First-principles data

1. PtSnS (P213): HSE06 calculated VBM–CBM gap 1.13 eV
2. Na<sub>2</sub>CaP<sub>4</sub>O<sub>12</sub> (P4/nbm): r2SCAN ΔH<sub>f</sub> -2.57 eV/atom
3. palladium telluride PdTe (P4<sub>2</sub>/mmc): r2SCAN (remark: without scattering by electrons; metallic, and in good metals electrons carry most of the heat; the lattice part leaves out scattering by electrons, so may be too high) κ<sub>ph</sub>,a (300 K, r2SCAN BTE) 9.67 W m-1 K-1, κ<sub>lat</sub>,b (300 K, BTE, r2SCAN) 9.67 W m-1 K-1, c-axis lattice thermal conductivity at room temperature from the Boltzmann transport equation with r2SCAN 4.79 W m-1 K-1, isotopically pure average lattice thermal conductivity at room temperature (r2SCAN, BTE) 8.17 W m-1 K-1, r2SCAN Boltzmann-transport lattice thermal conductivity κ<sub>l</sub> along the best-conducting direction at room temperature 9.67 W m-1 K-1
4. CdAlSbSe (R3m): G0W0 with the Wannier-Mott model (from r²SCAN) (remark: with the binding by the Wannier-Mott model) calculated optical band gap (G0W0-BSE) 1.47 eV, lowest direct exciton energy (G0W0+BSE) 1.47 eV
5. Ti-Mo-Tc compound TiMoTc<sub>2</sub> (Fm-3m), (2 1 1) slab: r2SCAN work function φ 3.96 eV
6. calcium aluminum nitride Ca<sub>3</sub>Al<sub>3</sub>N<sub>5</sub> (P-1): r2SCAN electronic dielectric constant 4.80, frequency of the softest optical mode at the Brillouin-zone center 89 cm-1, ω<sub>max</sub>(Γ) with LO–TO splitting 873 cm-1, average frequency of the IR-active modes 148 cm-1
7. Li-Au compound Li<sub>3</sub>Au<sub>13</sub> (Im-3m): r2SCAN V/N 16.7 Å³ per atom
8. calcite-type VBO<sub>3</sub>: r²SCAN+U+rVV10 V/N 8.9 Å³ per atom; vs measured: volume 8.64 Å³/atom (diffraction)